orthorhombic Mn2HfWO8 (space group Cmmm), (0 1 0) surface, 3.5-Å-thick slab
functional: PBEsol+DMFT
remark: not the ground state
long-time d-shell moment in the paramagnet (maximum over sites): 3.961 μ_B
maximum equal-time d-shell moment: 4.035 μ_B

triclinic Zn2Cd3HgS4Se2 (space group P1)
functional: HSE06
enthalpy of mixing ΔH_mix from the P1 end members Cd3Hg3S4Se2 and Zn3Cd3S4Se2: -3.309 meV atom⁻¹

mcbirneyite (copper(II) orthovanadate)
functional: HSE06
calculated largest gap near EF: 2.916 eV
calculated energy gap between occupied and unoccupied states: 2.916 eV
largest local spin magnetic moment μ_spin: 0.761 μ_B
experimental value: band gap 2.18 eV (powder, diffuse reflectance)

hexagonal Zr6CuAs2 (space group P-62m), (10-10) surface, 19.2-Å-thick slab
functional: PBEsol
workfunction: 3.72 eV

orthorhombic Pd5Cu3 (space group Cmmm), lithium dopant on a copper site (next to 2 Cu and 10 Pd), 1/12 substitution
functional: r2SCAN
lattice constant a: 7.388 Å
cell length b: 7.745 Å
lattice constant c: 3.840 Å
doped-site bond distance d_avg, averaged over the 12 nearest neighbours: 2.698 Å
relative change in mean atomic volume: 0.053 %

tetragonal Mg3VRh4 (space group P4/mmm)
functional: r2SCAN
volume: 14.4 Å^3/atom

orthorhombic SrPtIn4 (space group Cmcm), (1 1 0) surface, 13.2-Å-thick slab
functional: BEEF-vdW
calculated E_gap: 0.00 eV

monoclinic BiIn3S6 (space group P21/m), (0 1 0) surface, 5.8-Å-thick slab
functional: r2SCAN
ionisation energy: 5.73 eV

trigonal MgCdZn6O8 (space group P3m1), neutral vacant oxygen site (site 4 of 4), 32-atom cell, chemical potentials of the pure elements
functional: HSE06
remark: doubtful: it includes the strain energy of another functional's geometry
E_form: 3.44 eV

monoclinic Na2ThAg2Se4 (space group C2/m), cadmium dopant on a sodium site, 1/8 substitution
functional: PBEsol
remark: doubtful
net spin magnetic moment per cell: 0.332 μ_B
largest local spin magnetic moment μ_spin: 0.079 μ_B

Ta4PtNi (space group P4/mcc)
functional: EAM (force field)
lowest ω_opt(Γ) (< 0 if imaginary): 47.04 cm⁻¹

tetragonal RhAg8 (space group I4/mmm)
functional: PET-OMat-S (machine-learned potential)
single-crystal elastic constant C44: 40.02 GPa
highest Γ-point phonon frequency of the simulation cell: 150.0 cm⁻¹
Voigt-Reuss-Hill Poisson ratio ν_VRH: 0.368
vL (polycrystal): 3.547 km s⁻¹
transverse acoustic velocity vT in polycrystalline form: 1.622 km s⁻¹
Debye temperature from elastic wave velocities: 210.3 K